Calculated properties

According to DFT-PBEsol, the (110) surface of RuNiAl2 [P4/mmm] (8.4 Å film) has a WF of 4.9 eV.
At the DFT-PBEsol level, Cu2ClBr(010) [Pmc21] (6.6 Å film) shows an E_vac − E_CBM of 3.7 eV.
According to DFT-PBEsol, Fe2CoPd(110) [P4/mmm] (3.8 Å film) has a WF of 4.7 eV.
According to r²SCAN+D3(BJ), an atomically thin sheet of Ga2TeSe [P63mc] (2 layers) has a calculated band gap of 1.4 eV. Measurements on GaTe0.5Se0.5 (alloy, monoclinic, C2/m) find a band gap of 1.8 eV (nanostructure, photoluminescence).
According to DFT-r2SCAN, CoNiSi4(100) [Pmmn] (5.7 Å film) (remark: doubtful: it includes the strain energy of another functional's geometry) has a surface energy γ of 1.8 J/m2.
According to DFT (LDA), Al14GeP12As3 [Cm] (remark: doubtful) has a highest spin moment of any atom of 0.000 Bohr magnetons.
At the DFT-PBEsol level, chromium tantalate(100) [Cmmm] (9.7 Å film) shows a magnetization M of 0.5 μB per atom.
At the rVV10 level, MgGe3O4 [Amm2] shows a hole eff. mass (directional harmonic avg.) of 1.651 m₀ and a Γ-point frequency of the computational cell's topmost phonon branch of 567.3 cm⁻¹.
According to DFT-r2SCAN, Zr substituting for Nb in NbWAl10 [P312] (1 in 4) (remark: doubtful) has an electronic DOS in a window of about ±0.4 eV centered on the Fermi energy of 0.314 states/eV per atom.
At the RPBE+D3(BJ) level, CsCl-type cesium iodide(110) [Pm-3m] (9.6 Å film) shows an ionization potential (IP) of 4.8 eV. When CsI (Pm-3m) is measured, the ionisation energy is 6.4 eV (photoemission threshold).
According to DFT-r2SCAN, P substituting for O (next to 4 Zn) in CdZnO2 [P3m1] (1 in 16) has an a-axis length of 3.429 Å, a c of 11.42 Å, a mean distance between the dopant and its 4 nearest neighbours of 2.271 Å and a relative change in volume per atom of 3.338 %.
At the DFT-PBEsol level, ScSbSeTe2 [R3m] (under -1% of biaxial strain in the (0001) plane (on the ordered crystal's own axes)) shows an a-axis length of 4.016 Å and a c of 29.43 Å.
At the DFT-r2SCAN level, ferroelectric sodium nitrite(100) (3.5 Å film) shows an E_vac − E_CBM of 2.8 eV.
At the HSE06@PBE level, an atomically thin sheet of Sb2SeTe2 [R3m] (3 layers) (remark: doubtful) shows an E_vac − E_CBM of 4.0 eV.
At the DFT-PBEsol level, the neutral point defect V_Sr (site 3 of 3) in Sr5CdO6 [Pmmm] (24-atom cell) shows a total magnetic moment per cell of 1.996 Bohr magnetons and a highest spin moment of any atom of 0.218 Bohr magnetons.
At the DFT-HSE06 level, Ge2BiSbTe5(010) [Cm] (12.1 Å film) shows a calculated band gap of 1.0 eV.